Calculated properties

## cubic antimony trioxide (Sb2O3) (Fd-3m)
DFT-PBEsol results
cell volume per atom: 17 Å3/atom
experiment: volume = 17.17 Å³/atom (diffraction)

## monoclinic bismuth oxide
DFT-r2SCAN results
cell volume per atom: 17 Å3/atom
experiment: volume = 16.47 Å³/atom (diffraction)